Calculated properties

According to rVV10, bromine on the tellurium site (site 2 of 3) in MoSTe<sub>3</sub>V [P3m1] (on 1 of 12 sublattice sites) has a lattice constant a of 3.495 Å, a lattice constant c of 13.61 Å, a mean distance from the doped site to its 3 nearest neighbours of 2.584 Å and a change in volume per atom of -1.117 %.

At the DFT-PBEsol level, aluminum on the zinc site (site 2 of 3) in Mg<sub>2</sub>Zn<sub>3</sub>O<sub>5</sub> (magnesium zinc oxide) [Cm] (dopant: Al, 16.7%) shows a lattice constant a of 10.66 Å, a lattice constant b of 3.236 Å, a lattice constant c of 7.905 Å, a mean distance from the doped site to its 4 nearest neighbours of 1.803 Å and a change in volume per atom of 0.097 %.

At the DFT-PBE level, an ultrathin sheet of Sb<sub>2</sub>Se<sub>2</sub>SnTe<sub>2</sub> shows a lattice constant a of 4.220 Å, a mean distance to the nearest neighbour of 2.927 Å, a height between the outermost atoms of 11.30 Å and a mean distance from Sn to its 3 nearest neighbours of 2.802 Å.

According to DFT-PBE, the Ta-Cu compound TaCu [P-6m2] has a lattice constant a of 2.801 Å, a lattice constant c of 4.619 Å, a density of 12.93 g/cm³, a mean distance to the nearest neighbour of 2.801 Å and a shortest distance between two atoms of 2.801 Å.

According to DFT-PBEsol, Sc2YGaN4 [Pmmm] has a lattice constant a of 3.177 Å, a lattice constant b of 4.638 Å, a lattice constant c of 6.298 Å, a density of 5.451 g/cm³, a mean distance to the nearest neighbour of 2.202 Å and a mean distance from Ga to its 6 nearest neighbours of 2.204 Å.

At the DFT-PBEsol level, gold on the platinum site in Hf<sub>2</sub>IrPtSi<sub>2</sub> (hafnium iridium platinum silicide) [Pmc2<sub>1</sub>] (on 1 of 4 sublattice sites) shows a lattice constant a of 3.869 Å, a lattice constant b of 7.470 Å, a lattice constant c of 6.510 Å, a mean distance from the doped site to its 4 nearest neighbours of 2.536 Å and a change in volume per atom of 0.551 %.

According to DFT-PBE, Ge<sub>2</sub>NbSi<sub>2</sub>Ti<sub>3</sub> [Pm] has a lattice constant a of 4.597 Å, a lattice constant b of 3.624 Å and a lattice constant c of 7.567 Å.

According to DFT-PBEsol, aluminum on the silicon site in CO<sub>4</sub>Si [C222<sub>1</sub>] (on 1 of 4 sublattice sites) has a lattice constant a of 6.340 Å, a lattice constant b of 6.366 Å, a lattice constant c of 6.267 Å, a mean distance from the doped site to its 4 nearest neighbours of 1.752 Å and a change in volume per atom of 3.340 %.

According to DFT-PBE, SiGe [Cm] has a lattice constant a of 13.16 Å, a lattice constant b of 3.969 Å and a lattice constant c of 9.714 Å.

According to DFT-PBE, Bi substituting for Sn in PtSnSe [P213] (1 in 8) has a lattice constant a of 6.392 Å, a mean distance from the doped site to its 4 nearest neighbours of 2.744 Å and a change in volume per atom of 1.233 %.

At the DFT-PBE level, lead on the indium site (site 2 of 2) in InGa<sub>2</sub>N<sub>3</sub> (indium gallium nitride) [P3m1] (on 1 of 6 sublattice sites) shows a lattice constant a of 3.342 Å, a lattice constant c of 16.55 Å, a mean distance from the doped site to its 4 nearest neighbours of 2.236 Å and a change in volume per atom of 1.362 %.

At the DFT-PBEsol level, arsenic on the silicon site (site 4 of 5) in GeSi<sub>5</sub> [C2/m] (dopant: As, 10%) shows a lattice constant a of 14.35 Å, a lattice constant b of 3.903 Å, a lattice constant c of 9.212 Å, a mean distance from the doped site to its 4 nearest neighbours of 2.435 Å and a change in volume per atom of 1.030 %.

At the DFT-PBEsol level, WMoO6 [P4/n] shows a lattice constant a of 5.210 Å and a lattice constant c of 7.941 Å.

According to DFT-PBEsol, zirconium on the hafnium site (next to 5 C and 1 N) in C<sub>5</sub>Hf<sub>6</sub>N [C2/m] (dopant: Zr, 8.33%) has a lattice constant a of 16.89 Å, a lattice constant b of 3.253 Å, a lattice constant c of 5.630 Å, a mean distance from the doped site to its 6 nearest neighbours of 2.310 Å and a change in volume per atom of 0.325 %.

According to DFT-PBE, the Pt-Au-Cu compound Pt<sub>3</sub>Au<sub>2</sub>Cu [C2/m] has a lattice constant a of 9.511 Å, a lattice constant b of 2.816 Å, a lattice constant c of 7.788 Å, a density of 18.30 g/cm³, a mean distance to the nearest neighbour of 2.736 Å and a β of the conventional cell of 114.9 °.

At the r2SCAN+D3(BJ) level, demicheleite-(Cl) (BiClS) shows a lattice constant a of 7.808 Å, a lattice constant b of 3.989 Å, a lattice constant c of 9.920 Å, a density of 5.945 g/cm³, a mean distance to the nearest neighbour of 2.712 Å and a mean distance from Cl to its 2 nearest neighbours of 2.908 Å. As measured, it has a = 7.751, b = 3.995, c = 9.992 Å (diffraction, on the paper's own axes) and a density of 6.04 g/cm³ (298 K, X-ray).

According to DFT-PBEsol, the Ti-Al compound Ti<sub>3</sub>Al<sub>5</sub> [Pmmm] has a lattice constant a of 3.882 Å, a lattice constant b of 3.998 Å and a lattice constant c of 8.055 Å.

According to DFT-PBEsol, aluminum on the tin site in O<sub>6</sub>Si<sub>2</sub>Sn [C2] (on 1 of 4 sublattice sites) has a lattice constant a of 9.181 Å, a lattice constant b of 4.881 Å, a lattice constant c of 5.645 Å, a mean distance from the doped site to its 4 nearest neighbours of 1.752 Å and a change in volume per atom of -0.479 %.

According to PBE+D3(BJ), gallium on the tin site (site 2 of 2) in S<sub>3</sub>Se<sub>3</sub>Sn<sub>2</sub>Ti [P3m1] (on 1 of 8 sublattice sites) has a lattice constant a of 3.628 Å, a lattice constant c of 17.71 Å, a mean distance from the doped site to its 6 nearest neighbours of 2.555 Å and a change in volume per atom of -1.379 %.

According to DFT-PBEsol, lutetium on the lanthanum site in B<sub>2</sub>CLaRh<sub>2</sub> [I4/mmm] (on 1 of 5 sublattice sites) has a lattice constant a of 3.822 Å, a lattice constant c of 10.27 Å, a mean distance from the doped site to its 4 nearest neighbours of 2.587 Å and a change in volume per atom of -1.425 %.

According to DFT-PBE, NaMnF<sub>4</sub> (sodium manganese fluoride) [P2<sub>1</sub>/c] has a lattice constant a of 5.838 Å, a lattice constant b of 5.004 Å, a lattice constant c of 5.929 Å, a density of 3.119 g/cm³, a mean distance to the nearest neighbour of 1.942 Å and a β of the conventional cell of 108.9 °. In the lab, NaMnF4 (P21/c) shows a = 5.736, b = 4.892, c = 5.748 Å (single crystal, single-crystal X-ray diffraction, on the paper's own axes).

At the DFT-PBEsol level, boron on the carbon site (site 4 of 4) in C<sub>2</sub>Si<sub>3</sub> [R3m] (dopant: B, 6.25%) shows a lattice constant a of 3.110 Å, a mean distance from the doped site to its nearest neighbour of 1.645 Å and a change in volume per atom of 1.065 %.

At the DFT-PBEsol level, InGaZnO<sub>4</sub> (indium gallium zinc oxide) [Imma] shows a lattice constant a of 6.036 Å, a lattice constant b of 6.177 Å and a lattice constant c of 8.641 Å.

At the DFT-PBEsol level, tin on the niobium site in Ti-Nb-Co compound TiNbCo<sub>4</sub> [F-43m] (on 1 of 4 sublattice sites) shows a lattice constant a of 6.610 Å, a mean distance from the doped site to its 16 nearest neighbours of 2.802 Å and a change in volume per atom of 0.828 %.

According to DFT-PBEsol, S substituting for P in Al4PAs2Sb [Pmm2] (1 in 4) has a lattice constant a of 4.094 Å, a lattice constant b of 8.154 Å, a lattice constant c of 5.656 Å, a mean distance from the doped site to its 4 nearest neighbours of 2.452 Å and a change in volume per atom of -0.376 %.

At the DFT-PBEsol level, P substituting for Se in CsMo3Se3 [P63/m] (1 in 12) shows a lattice constant a of 9.483 Å, a lattice constant c of 4.469 Å, a mean distance from the doped site to its 4 nearest neighbours of 2.517 Å and a change in volume per atom of -0.380 %.

According to DFT-r2SCAN, magnesium on the mercury site in CdHg<sub>2</sub>Te<sub>3</sub> (cadmium mercury telluride) [C2] (on 1 of 8 sublattice sites) has a lattice constant a of 7.868 Å, a lattice constant b of 4.682 Å, a lattice constant c of 10.49 Å, a mean distance from the doped site to its 2 nearest neighbours of 2.790 Å and a change in volume per atom of -2.061 %.

According to DFT-PBEsol, the Ti-Ta-Co-Al compound Ti<sub>2</sub>TaCo<sub>6</sub>Al<sub>3</sub> [Pmm2] has a lattice constant a of 3.353 Å, a lattice constant b of 3.900 Å, a lattice constant c of 11.37 Å, a density of 7.945 g/cm³, a mean distance to the nearest neighbour of 2.470 Å and a mean distance from Ti to its 12 nearest neighbours of 2.596 Å.

At the DFT-r2SCAN level, lead on the tin site in Sr<sub>2</sub>SnS<sub>4</sub> (strontium tin sulfide) [Ama2] (on 1 of 4 sublattice sites) shows a lattice constant a of 10.08 Å, a lattice constant b of 10.44 Å, a lattice constant c of 7.309 Å, a mean distance from the doped site to its 4 nearest neighbours of 2.502 Å and a change in volume per atom of 0.438 %.

According to DFT-r2SCAN, monoclinic ClKO<sub>3</sub> has a lattice constant a of 4.656 Å, a lattice constant b of 5.569 Å and a lattice constant c of 6.902 Å. In experiments on it, a = 4.657, b = 5.591, c = 7.099 Å (single crystal, single-crystal X-ray diffraction, on the paper's own axes).

According to DFT-PBEsol, defect chalcopyrite CdIn<sub>2</sub>Se<sub>4</sub> [I-4] has a lattice constant a of 5.848 Å, a lattice constant c of 11.55 Å, a density of 5.534 g/cm³, a mean distance to the nearest neighbour of 2.610 Å and a mean distance from In to its 4 nearest neighbours of 2.606 Å. In experiments on it, a = 5.81 Å (β, 300 K) and the density is 5.54 g/cm³ (β).

According to DFT (LDA), antimony on the silicon site in Mg<sub>2</sub>N<sub>4</sub>SiSn [I-4] (on 1 of 4 sublattice sites) has a lattice constant a of 4.715 Å, a lattice constant c of 8.955 Å and a change in volume per atom of 4.241 %.